{"formula": "rhombohedral Pb3SnSe3Te", "sg": "R3m, #160", "xc": "GFN1-xTB (tight binding)", "lowest optical phonon at the zone centre (negative if imaginary) [cm⁻¹]": 34.09}
{"formula": "NbV3Ni8", "sg": "Immm", "xc": "r2SCAN+SOC", "density of states within about 0.4 eV of the Fermi level [states/eV per atom]": 0.649}
{"formula": "tetragonal TiNi3Zn2", "sg": "P4/mmm, #123", "xc": "MGGAC", "density of states within about 0.2 eV of the Fermi level [states/eV per atom]": 0.607}
{"formula": "monoclinic PbTiO3 (PTO)", "sg": "C2/m, #12", "xc": "HSE06", "remark": "doubtful", "calculated smallest direct gap [eV]": 3.961}
{"formula": "orthorhombic Ca2MgSbBi", "sg": "Cmc21, #36", "xc": "r2SCAN", "hole mass (harmonic mean over directions) [m_e]": 0.224}
{"formula": "tetragonal TiInSb", "sg": "P4/nmm, #129", "xc": "LDA", "density of states within about 0.2 eV of the Fermi level [states/eV per atom]": 0.828}
{"formula": "Mg2V4CN", "sg": "P-3m1", "xc": "MACE-MPA-0 (machine-learned potential)", "remark": "without LO-TO splitting", "highest zone-center phonon frequency [cm⁻¹]": 586}
{"formula": "rhombohedral ordered K2Se0.5Te0.5", "sg": "R-3m, #166", "xc": "RPA@r2SCAN", "formation energy [eV per atom]": -1.25}
{"formula": "tetragonal Sr2AuO4", "sg": "I4/mmm, #139", "xc": "HISS", "remark": "without LO-TO splitting", "highest zone-center phonon frequency [cm⁻¹]": 666}
{"formula": "tetragonal W2IrNiCu2Al2", "sg": "P-4m2, #115", "xc": "PBEsol", "volume [Å³ per atom]": 13.4}
{"formula": "orthorhombic IrAsTe", "sg": "Pmn21, #31", "case": "+2% (100) biaxial strain", "xc": "SCAN0", "volume [Å³ per atom]": 20.3}
{"formula": "Ga2Sc2AlN5", "sg": "R3m", "case": "at 6 GPa", "xc": "GW (G0W0@HSE06)", "calculated smallest direct gap [eV]": 2.786}
{"formula": "orthorhombic CaAg", "sg": "Cmcm, #63", "xc": "HSE06", "remark": "without LO-TO splitting", "highest zone-center phonon frequency [cm⁻¹]": 167}
{"formula": "1T-HfSe2", "sg": "P-3m1", "xc": "r2SCAN+D3(BJ)", "mean lattice thermal conductivity at 300 K [W/(m K)]": 8.811, "lattice thermal conductivity across the c axis at 300 K [W/(m K)]": 12.14, "mean lattice thermal conductivity at 300 K with a single isotope of each element [W/(m K)]": 8.908}
{"formula": "CsK2Br3", "sg": "P-3m1", "xc": "PBEsol", "remark": "without LO-TO splitting", "highest zone-center phonon frequency [cm⁻¹]": 140}
{"formula": "monoclinic Al2BNP2", "sg": "Cm, #8", "xc": "RPA@r2SCAN", "formation energy [eV per atom]": -0.70}
{"formula": "rhombohedral ordered In0.5Al0.5N", "sg": "R-3m, #166", "case": "+1.6% (11-20) biaxial strain", "xc": "PBEsol", "calculated smallest direct gap [eV]": 2.023, "experimental value": "In0.5Al0.5N (alloy, wurtzite, P63mc): optical gap = 2.56 eV (film, sputtered on sapphire, degenerate n-type 10^20-10^21 cm-3, Burstein-Moss shifted)"}
{"formula": "Ba2CdTeO6", "sg": "R-3", "case": "+3.6% biaxial strain in the (0001) plane, other dimensions held", "xc": "SevenNet-0+D3(BJ) (machine-learned potential)", "energy relative to the unstrained cell [meV/atom]": 26.81, "mean in-plane stress, positive in tension [GPa]": 7.343}
{"formula": "Mg3Cu2In", "sg": "P4/mmm", "case": "on the lattice of Mg3Pd2In", "xc": "HSE06", "density of states within about 0.2 eV of the Fermi level [states/eV per atom]": 0.266}
{"formula": "PbSn4Te5", "sg": "R-3m", "xc": "MACE-MPA-0 (machine-learned potential)", "formation energy [eV per atom]": -0.33}
{"formula": "monoclinic ordered Sn0.5Ge0.5", "sg": "C2/m, #12", "case": "under 6 GPa", "xc": "r2SCAN", "lowest optical phonon at the zone centre (negative if imaginary) [cm⁻¹]": 36.94}
{"formula": "Sc4PtIr3", "sg": "I4/mmm", "xc": "PET-OMat-S (machine-learned potential)", "remark": "without LO-TO splitting", "highest zone-center phonon frequency [cm⁻¹]": 326}
{"formula": "cubic WRu", "sg": "Pm-3m, #221", "case": "in the TiRu lattice", "xc": "PBEsol+SOC", "remark": "doubtful", "net magnetic moment [μB per atom]": 0.28}
{"formula": "triclinic MnCr2S4 (manganese thiochromite)", "sg": "P-1, #2", "xc": "r2SCAN", "remark": "doubtful", "mean electron effective mass [electron masses]": 0.88}
{"formula": "monoclinic In4BP3Sb2", "sg": "Cm, #8", "xc": "HSEsol", "calculated band gap [eV]": 0.60}
{"formula": "Ba5Ga", "sg": "P4/mmm", "xc": "r2SCAN", "resistivity times mean free path, ρλ (along c) [10⁻¹⁶ Ω m²]": 44.16}
{"formula": "tetragonal Sr3Al2Se6", "sg": "I4/mmm, #139", "xc": "vdW-DF-cx", "density of states within about 0.4 eV of the Fermi level [states/eV per atom]": 0.118}
{"formula": "tetragonal Cs2HfCl4Br2", "sg": "I4/mmm, #139", "xc": "TM", "remark": "doubtful", "hole mass (harmonic mean over directions) [m_e]": 1.384}
{"formula": "hexagonal CoCu2Sn2", "sg": "P-6m2, #187", "xc": "r2SCAN", "density [g/cm³]": 8.767, "mean distance to the nearest neighbour [Å]": 2.509, "lattice constant a [Å]": 4.263, "lattice constant c [Å]": 5.097, "mean distance from the Co site to its 11 nearest neighbours [Å]": 2.647}
{"formula": "tetragonal HfPtNi2", "sg": "P4/mmm, #123", "case": "in the HfPtPd2 lattice", "xc": "r2SCAN", "net magnetic moment [μB per atom]": 0.00}
{"formula": "triclinic TiBrCl2", "sg": "P1, #1", "xc": "HSE06+D3(BJ)", "volume [Å³ per atom]": 25.1}
{"formula": "wurtz-stannite MgCu2SiSe4", "xc": "PBEsol", "volume [Å³ per atom]": 21.6, "experimental value": "volume = 21.98 Å³/atom (293 K, diffraction)"}